Simulation summary

A sheet of Hf2VSe6 was studied in PBE, where its magnetic moment per atom equals 0.13 μB per atom.

CoMnAs4 (P2/m) (under biaxial strain of +2% in the (001) plane, other dimensions fixed) was studied in LDA, where its magnetic moment per atom equals 0.13 μB per atom.

Ag3GdB (Pm-3m) was studied in PBE+U, where its magnetic moment per atom equals 1.50 μB per atom.

Within r2SCAN, a nanosheet of MnSb2Se2Te2 is found to have a magnetic moment per atom of 0.71 μB per atom.

When unstrained CrSBr (orthorhombic layered van der Waals, Pmmn) is measured, the saturation moment per atom is 0.9167 μB (single crystal, in a saturating field, magnetization). CrSBr (Pmmn) (+1.6% uniaxial strain along [001], other dimensions held) was studied in LDA, where its magnetic moment per atom equals 1.00 μB per atom.

Within PBEsol, a nanosheet of Fe2SbPSe6 is found to have a magnetic moment per atom of 0.17 μB per atom.

Measurements on unstrained FeCo (Pm-3m) find a saturation moment per atom of 2.4 μB (nearly complete atomic order). FeCo (P4/mmm) (lattice parameters set to CoPt values) was studied in r2SCAN, where its magnetic moment per atom equals 2.43 μB per atom.

Ni12La2P7 (P-3) was studied in PBE, where its magnetic moment per atom equals 0.00 μB per atom.

Within PBE, NiCoHfSi2 (I-4m2) is found to have a magnetic moment per atom of 0.15 μB per atom.

Within LDA, VTiO4 (Pc) (+1.5% (001) biaxial strain) is found to have a magnetic moment per atom of 0.16 μB per atom.

rutile nickel(II) fluoride (+0.8% (001) biaxial strain) was studied in PBEsol, where its magnetic moment per atom equals 0.00 μB per atom.

Within PBE, Cr4Sc2Si5 (Ibam) is found to have a magnetic moment per atom of 0.11 μB per atom.

Ni3PtFe4 (C2/m) was studied in vdW-DF-C09, where its magnetic moment per atom equals 1.59 μB per atom.

PtVTe4 (P2/m) (-1% (001) biaxial strain) was studied in PBE+D3(BJ), where its magnetic moment per atom equals 0.27 μB per atom.

Within PBE+U, NbFeCo2O6 (P21/c) is found to have a magnetic moment per atom of 0.10 μB per atom.

Within revPBE, ZnCdNi4O8 (F-43m) is found to have a magnetic moment per atom of 0.28 μB per atom.